DFT results

| crystal | symmetry | system | method | result | expt. |
|---|---|---|---|---|---|
| YZnAl | P6_3/mmc | (0001) facet | r2SCAN | surface energy γ 1.32 J/m² | - |
| stannic oxide | Pbcn | - | r2SCAN | shear elastic modulus 96 GPa; modulus of elasticity in tension 248 GPa | SnO2 (P42/mnm): shear modulus 98 GPa (polycrystal, ultrasonic), Young's modulus 263 GPa (298 K) |
| nitrogen(III) fluoride | Pnma | (111) facet | r2SCAN+rVV10 | surface energy γ 0.09 J/m² | - |
| KZnAlS3 | Cc | - | r2SCAN, of the electrons alone, at long wavelengths | optical anisotropy Δn 0.043; n 2.040 | - |